First-principles data

Task: estimate the PET-MAD-S 1.6+D3(BJ) (machine-learned potential) result for W2MoS4Se2 [Cm, no. 8].
Answer: ΔEf -0.91 eV/atom

Task: estimate the revPBE result for the (010) facet of BaAl2Si2 [Pnma, no. 62] (film 4.3 angstroms in thickness).
Answer: electron affinity 2.67 eV

Q: What does DFT (r2SCAN) give for Ni [I4/mmm, no. 139] (ε_biaxial = +1.5%, strain plane (001))?
A: The N(E) within ~0.4 eV of EF is 1.244 states/eV per atom, the spin polarisation in the vicinity of the Fermi level is -76.39 % and the max. atomic spin moment ms is 0.784 Bohr magnetons.
In experiments on unstrained Ni (Fm-3m), the ordered moment is 0.6 μB (for Ni, reduced to saturation at 0 K).

Task: estimate the DFT (PBEsol) result for a neutral Sn vacancy (next to 4 Si) in Sn2GeSi5 [Amm2] (32-atom cell, from the pure elements) (remark: doubtful: the cell, or its vacuum, may be too small for this result).
Answer: defect formation energy 2.48 eV

Q: What does DFT (PBE) give for ordered MoAs0.5P0.5 [Pmn21, no. 31]?
A: The bulk elastic modulus is 183 GPa.

Q: What does PBE+D3(BJ) give for the (001) surface of rock-salt BaS [Fm-3m] (19.3 Å film)?
A: The ionisation energy is 4.18 eV.
In experiments on BaS (cubic, Fm-3m), the ionisation energy is 4.9 eV (298 K, photoelectric threshold).

Q: What does PET-OMAD-S (machine-learned potential) give for Ga3Al2AsSb4 [Imm2]?
A: The lowest q = 0 optical phonon frequency ν_opt (minus sign if imaginary) is 45.13 cm⁻¹.

Task: estimate the DFT (r2SCAN) result for Hf2CSn MAX phase (remark: doubtful).
Answer: N(E) within ~0.4 eV of EF 0.299 states/eV per atom

Task: estimate the PBEsol+D3 result for the point defect H_i (q = 0) in Ga2NP [R3m, no. 160] (periodic cell with 28 atoms) (remark: doubtful).
Answer: N(E) within ~0.4 eV of EF 0.100 states/eV per atom

Q: What does DFT (PBE) give for Pt2NiCd [C2/m, no. 12]?
A: The N(E) within ~0.2 eV of EF is 1.081 states/eV per atom and the average electron speed at the Fermi level is 3.057 10⁵ m/s.

Task: estimate the DFT (PBEsol) result for the (11-20) facet of MnVC2 [P-6m2, no. 187] (film 5.4 angstroms in thickness) (remark: doubtful).
Answer: N(E) within ~0.2 eV of EF 0.887 states/eV per atom

Q: What does DFT-LDA give for the point defect Ge_Ga (site 1 of 2) in 2H epsilon-GaSe (1/16 substitution) (remark: doubtful: the moment doesn't fit the electron count, so bands are partly filled on this k-mesh)?
A: The net magnetic moment of the simulation cell (spin only) is 0.578 Bohr magnetons and the max. atomic spin moment ms is 0.068 Bohr magnetons.